Calculated properties

* ZrTa3N6 in Ia-3: r2SCAN bulk modulus 278 GPa
* Ba2SmInSe5 in Cmc21: G0W0 from r2SCAN (remark: 4f levels left out) calculated band gap by G0W0 2.43 eV
* Cd3BeTe4 in P-43m, start: HSE06: G0W0 from HSE06 (with r2SCAN's spin-orbit coupling added) least direct gap by G0W0 from HSE06 with spin-orbit coupling 2.27 eV, excess of the least direct gap over the band gap by G0W0 from HSE06 with spin-orbit coupling 0.00 eV
* skutterudite SrRu4Sb12(110) slab: r2SCAN surface energy 1.0 J/m2
* CaF2 in Fm-3m: r2SCAN+rVV10 volume 13 Å³/atom; vs measured: volume = 13.59 Å³/atom (298 K, diffraction)
* Sr2Mg5Ag5 in Pmmm: r2SCAN+rVV10 (remark: 39% if the elements aren't told apart) share of the equilibrium shape on its main form of face 27 %
* InB3O6 in Ibam: r2SCAN energy of formation -2.3 eV/atom
* wolframite-type scandium tantalate, element: Li: HSE06 mean binding energy of Li in the voids 0.18 eV, mean voltage on filling with Li 0.18 V, swelling on filling with Li 6.7 %, calculated band gap once filled with Li 1.45 eV
* BaCo2Ge2 in I4/mmm: r2SCAN largest atomic moment 1.30 μB, magnetisation 0.00 T, size of the spin polarisation at Fermi level 0.00 %, lead of parallel spins over the best other order -26 meV per magnetic atom
* Cu2GaAlTe4 in I-4, gap: HSE06, wavelength: 589, thickness: 500: an independent-particle absorption spectrum (r2SCAN+rVV10, shifted to HSE06's gap) calculated height of the onset of absorption above the band gap 0.19 eV, refractive index at 589 nm 3.64, birefringence at 589 nm 0.042
* HoTi2Al4 in I4/mmm, (110) surface: r2SCAN adsorption energy of H by r2SCAN -0.84 eV, adsorption energy of OH by r2SCAN -2.284 eV, adsorption energy of H less that of OH by r2SCAN 1.44 eV
* Mg2Mn2Nb2O9(10-10) slab in P-3c1: r2SCAN surface energy 1.1 J/m2
* thallium(III) fluoride in Pnma: r2SCAN density 8.67 g/cm³, energy above competing phases -223 meV/atom, cohesive energy 3.19 eV/atom; vs measured: density = 8.65 g/cm³ (298 K)
* Ba3Ru2O9 in R-3m: r2SCAN gain of a non-collinear order over the lowest collinear one 0.0 meV per magnetic atom, gain of a non-collinear order with the crystal held 0.0 meV per magnetic atom, gain of a non-coplanar order over the lowest flat or collinear one 0.0 meV per magnetic atom, gain of the lowest order found, collinear or not, over the try's own 0.0 meV per magnetic atom, net moment per magnetic atom with spins free to turn 0.00 μB, magnetisation with spins free to turn 0.00 T
* Ca2(O2)F2 in C2/m: PBEsol ΔSCF, scaled to measurement estimated energy of Ce³⁺'s lowest 4f-5d absorption 3.21 eV
* Hf2ZnN in Cmcm: r2SCAN density 12.13 g/cm³, energy above competing phases 40 meV/atom, cohesive energy 5.89 eV/atom, states at Fermi level 0.39 per eV per atom
* Pd12Cu6Ga(21-31) slab in R-3: r2SCAN surface energy 1.6 J/m2
* Tb10Si3Sb3 in P-62m: r2SCAN+rVV10 energy of formation -0.9 eV/atom
* HgZn2Te3 in Cc: HSE06 calculated least direct gap 1.44 eV, calculated band gap with spin-orbit coupling 1.14 eV
* MnCoAl5(102) slab in P4/mmm: r2SCAN surface energy 1.5 J/m2
* NiAs-type vanadium phosphide, spin polarization neglected: r2SCAN+rVV10 bulk modulus 181 GPa
* BaGaGe(10-14) slab in P63/mmc: r2SCAN surface energy 0.5 J/m2
* Zn2AlO2N in Cmc21: r2SCAN+rVV10 density 5.05 g/cm³, energy above competing phases 45 meV/atom, cohesive energy 4.64 eV/atom
* BaSi4O9(11-22) slab in P-6c2: r2SCAN ionization energy 6.7 eV
* SbTe2 in C2/m: optB86b-vdW volume 33 Å³/atom
* rock-salt yttrium arsenide in Fm-3m: r2SCAN+rVV10 shear modulus 59 GPa, Young's modulus 143 GPa
* TaW7 in P4/mmm: r2SCAN energy of formation -0.1 eV/atom
* cubic perovskite strontium ferrate(IV) in Pm-3m, (110) face: r2SCAN adsorption energy of H by r2SCAN -1.81 eV, adsorption energy of CH3 by r2SCAN -0.57 eV, adsorption energy of H less that of CH3 by r2SCAN -1.24 eV
* DyIr6B4 in P6/mmm: r2SCAN bulk modulus 254 GPa
* ScCrTeO6 in P321: r2SCAN+U energy of formation -2.3 eV/atom
* Sc2AsTe in R-3m, (10-17) surface: r2SCAN surface energy 0.7 J/m2
* Ti6Cr7 in R-3m: r2SCAN (remark: the magnetic order is undecided) net moment 0.0 μB/atom